Calculated properties

ordered Hf0.5Zr0.5O2 (space group Pc) / GW (G0W0@PBE) / calculated minimum vertical band gap: 5.729 eV
Au3In4Sn2 (space group P-3m1), P-3m1 order with 67% unlike pairs / DFT-PBE (remark: doubtful: it includes the strain energy of another functional's geometry) / energy relative to the P3m1 ordering: -0.084 meV per atom
cubic SrSnO3 / WC / volume: 13.7 Å³/atom; vs expt.: SrSnO3 (Pnma): volume = 13.13 Å³/atom (diffraction)
SiO2 (space group P6222), +1.5% uniaxial strain along [1-100], other dimensions held / AM05 (remark: doubtful) / mh* (harmonic average over directions): 2.510 m_0
Mn2Ir2SnSi (space group Pmn21), -2% biaxial strain in the (001) plane / PET-OMat-S (machine-learned potential) / volume: 15.2 Å³/atom
zinc-blende GaP (space group F-43m) / DFT-HSE06 / calculated minimum vertical band gap: 2.336 eV; vs expt.: smallest direct gap = 2.78 eV (zincblende, 300 K, at zone centre)
Mg3MnFeO5 (space group Cm) / PBE+U / largest atomic spin magnetic moment: 4.570 Bohr magnetons
La3AgGeS7 (space group P63) / DFT-r2SCAN / volume: 23.3 Å³/atom
ordered Mg0.5Zn0.5F2 (space group P-421m) / DFT-PBE / lattice constant a: 4.743 angstrom / lattice constant c: 6.272 angstrom / ρ: 3.899 g/cm^3 / mean nearest-neighbor separation: 2.023 angstrom / shortest F–X distance (X in the first shell): 2.017 angstrom / distance from fluorine to the furthest atom in its first coordination sphere: 2.080 angstrom
HgPbSb2Te5 (space group P3m1) / SevenNet-0 (machine-learned potential) (remark: doubtful: it includes the strain energy of another functional's geometry) / enthalpy of formation: -0.18 eV/atom
MgN2 (space group I4/mmm) / DFT (LDA) (remark: without LO-TO splitting) / top zone-centre optical mode: 1497 cm⁻¹
SbB3N4 (space group Pmm2) / DFT (LDA) (remark: doubtful: it includes the strain energy of another functional's geometry) / enthalpy of formation: -0.18 eV/atom
Ru2SnSeS2 (space group Pc) / DFT-PBE / volume: 18.2 Å³/atom
CuAu-ordered GaP0.5As0.5 / r2SCAN+D4 (remark: without LO-TO splitting) / top zone-centre optical mode: 357 cm⁻¹
ordered Cd0.5Zn0.5Se (space group R3m) / DFT-r2SCAN / lowest optical phonon frequency at Γ (imaginary shown as negative): 28.49 cm⁻¹
wurtzite HgS (space group P63mc), -1.2% uniaxial strain along [11-20] / DFT-PBE / ΔE vs. the undeformed cell: 0.520 meV per atom / axial stress under uniaxial loading (tensile positive): -0.510 GPa
MoVC (space group P3m1) / DFT-r2SCAN / enthalpy of formation: -0.39 eV/atom
Sr2TiMnO6 (space group P4/mmm) / TPSS / largest atomic spin magnetic moment: 2.595 Bohr magnetons
AlCl3 (space group C2/m), +0.75% biaxial strain in the (001) plane / DFT-PBE / calculated band gap Eg: 5.12 eV
Ru9Pt (space group P-6m2), -1.5% biaxial strain in the (10-10) plane / DFT-PBEsol / average DOS within approximately ±0.2 eV of the Fermi level: 0.829 states/eV per atom / ΔE vs. the undeformed cell: 13.37 meV per atom / average in-plane normal stress (+ tensile, − compressive): -10.88 GPa
Li4InGe (space group P-6m2) / PET-MAD-S 1.6 (machine-learned potential) / lowest optical phonon frequency at Γ (imaginary shown as negative): -100.4 cm⁻¹
TaPbS2 (space group P63/mmc) / DFT-PBEsol / enthalpy of formation: -0.94 eV/atom
Ba2BiTaO6 (space group Pmm2), on the lattice of Pb2BiTaO6 / LAK / calculated band gap Eg: 2.06 eV; vs expt.: Ba2BiTaO6 (R-3): band gap = 3.2 eV (film, 40 nm, optical absorption)
Cs2NiF6 (space group Fm-3m) / PBE0 / calculated band gap Eg: 5.14 eV